Computed values

compound; symmetry; system; method; remark; result; experiment
SrHN(001) surface; No. 63; film thickness 13.6 Å; SCAN; -; ionization energy 2.8 eV; -
La4NiGa3; No. 25; neutral La monovacancy (17-fold site), 32 atoms per supercell, pure elements as reference; MACE-MPA-0 (machine-learned potential); -; defect formation energy 2.1 eV; -
chalcopyrite ZnGeP2; -; Br substitutional on P, substituted fraction x = 1/16; MVS; -; "calculated widest gap near the Fermi level 0.711 eV; calculated gap between filled and empty levels 0.580 eV"; undoped ZnGeP2 (chalcopyrite, I-42d): band gap 2.2 eV (298 K)
SrTa2O6; No. 162; -; vdW-DF3-opt1; -; volume 14 Å³/atom; SrTa2O6 (Pnma): volume 13.12 Å³/atom (diffraction)
Ti3Ru(010) surface; No. 71; film thickness 8.9 Å; HSEsol; -; calculated band gap 0.0 eV; -
ZrV2N4; No. 63; -; r2SCAN+D3(BJ); -; energy of formation -1.3 eV/atom; -
Y3GeTe2(100) surface; No. 71; film thickness 6.3 Å; HISS; -; work function 3.4 eV; -
AgSeO3; P-1; -; HSE12s; -; calculated smallest direct gap 0.867 eV; -
Y2TaPt9; No. 123; Gd substitutional on Y, substituted fraction x = 1/4; r2SCAN; -; "density of states within about 0.4 eV of the Fermi level 0.355 states/eV per atom; spin polarisation near the Fermi level -0.23 %; net spin moment of the cell 6.996 μB; largest spin moment on one atom 7.029 μB"; -
MgCdZnSe3; No. 8; neutral Zn monovacancy, 36 atoms per supercell; SOGGA11-X; -; "calculated widest gap near the Fermi level 2.231 eV; net spin moment of the cell 2 μB; largest spin moment on one atom 0.367 μB"; -
SrSnF6; No. 225; -; r2SCAN+D3(BJ); doubtful; hole mass (harmonic mean over directions) 6.031 m_e; -
AgIn; No. 11; -; PBEsol; -; "density of states within about 0.2 eV of the Fermi level 0.298 states/eV per atom; mean Fermi velocity 10.88 10⁵ m/s"; -
Hf2Ti2S5Se3; No. 6; Te substitutional on Se (site 1 of 3), substituted fraction x = 1/6; HSE06+D3(BJ); -; "calculated widest gap near the Fermi level 0.351 eV; calculated gap between filled and empty levels 0.351 eV"; -
Ni5Si; Cmmm; (010) surface, 10.2 Å film; r2SCAN; doubtful; spin polarisation near the Fermi level -48.00 %; -
Ba2MgO3(001) surface; No. 15; film thickness 12.5 Å; HISS; -; calculated smallest direct gap 4.415 eV; -
GaAl2PSb2; Cm; (010) surface, 4.2 Å film; HSE06; -; surface energy 0.5 J/m2; -